InB3N4 (P-43m) | DFT-HSE06 | computed band-gap energy 4.7 eV
beta-SnF2 (P212121), -2% uniaxial strain along [100] | HSE06@PBE | computed lowest direct band-gap energy E_dir 4.854 eV
AsSbSeTe2, 2D form, constrained to the ScSbSeTe2 lattice | DFT-PBE | mean distance to the closest neighbouring atom 2.893 angstrom | vertical height h between the lowest and highest atoms 6.971 angstrom | mean bond length between the As site and its 3 nearest neighbours 2.720 angstrom
ordered Si0.5Ge0.5 (P-6m2), under biaxial strain of +0.8% in the (0001) plane | DFT-r2SCAN (remark: doubtful) | total (electronic + ionic) dielectric constant 13
ordered Zn0.5Cd0.5S0.5Se0.5 (R3m) | DFT-PBEsol | harmonic mean of the directional hole effective masses 0.238 m_0
Sr2GaTaO6 (I4/m) | DFT-PBEsol | computed lowest direct band-gap energy E_dir 4.092 eV
ordered Ge0.5Si0.5O2 (I4_1md) | DFT-PBEsol | formation energy -2.3 eV per atom
carbon dioxide (P6_222) | DFT-PBE (remark: without LO-TO splitting) | highest optical phonon frequency at Γ 1204 cm^-1; vs experimental value: CO2 (alpha-CO2 (cubic), Pa-3): highest zone-centre phonon = 2344 cm⁻¹ (film, 65 K, infrared transmission spectroscopy)